First-principles data

At the r2SCAN level, Nb2CN (space group Pmm2) (-2% biaxial strain in the (100) plane) shows a N(E) within ~0.2 eV of E$_{F}$ of 0.493 states/eV per atom, a mean carrier speed at the Fermi energy of 3.955 10⁵ m/s, a strain-induced change in total energy of 20.19 meV per atom and a mean biaxial stress (tension positive) of -15.05 GPa.
According to PBE+D3(BJ), InSb$_{3}$Se$_{6}$ (space group No. 160) has a volume per atom of 26 Å³ per atom.
When CuInO2 (R-3m) is measured, the volume is 13.60 Å³/atom (diffraction). At the PBE level, CuInO$_{2}$ (space group No. 160) shows a volume per atom of 14 Å³ per atom.
According to revTPSS, ordered AlP$_{0.5}$As$_{0.5}$ (space group No. 160) has a volume per atom of 22 Å³ per atom.
At the PBEsol level, AuLi (space group P63/mmc) (remark: doubtful) shows a volume per atom of 18 Å³ per atom.
At the PBE level, LiMgSn (space group No. 194) (remark: without LO-TO splitting) shows a highest-frequency Γ mode without LO–TO splitting of 277 cm^-1.
At the PBEsol level, VFe$_{2}$Co (space group No. 123) (-0.75% uniaxial strain along [100]) (remark: doubtful) shows a N(E) within ~0.2 eV of E$_{F}$ of 1.012 states/eV per atom, a mean carrier speed at the Fermi energy of 2.185 10⁵ m/s, a spin polarisation in the vicinity of the Fermi level of -62.12 %, a highest spin magnetic moment among all atomic sites of 1.777 μB, a strain-induced change in total energy of 0.381 meV per atom and a uniaxial stress (tension positive) of -1.355 GPa.
When WO3 (P4/ncc) is measured, the volume is 13.74 Å³/atom (diffraction). At the PBEsol level, tetragonal WO$_{3}$ (space group No. 130) shows a volume per atom of 14 Å³ per atom.
At the PBE level, PbCdSeTe (space group No. 160) (-1.5% biaxial strain in the (0001) plane) (remark: doubtful: the gap is so narrow that the bands may be crossed or inverted) shows a calculated smallest direct gap of 0.864 eV.
When unstrained TiGe2 (Fddd) is measured, the volume is 15.97 Å³/atom (diffraction). At the r2SCAN level, C54 TiGe2 (space group Fddd) (-2.25% biaxial strain in the (001) plane) shows a volume per atom of 15 Å³ per atom.
According to PBE, Zr$_{2}$CSn MAX phase (remark: without LO-TO splitting) has a highest-frequency Γ mode without LO–TO splitting of 548 cm^-1.
At the LDA level, HfTi3O8 (space group C222) (+1.2% uniaxial strain along [010]) (remark: doubtful) shows a directionally averaged hole effective mass (harmonic mean) of 2.535 mₑ.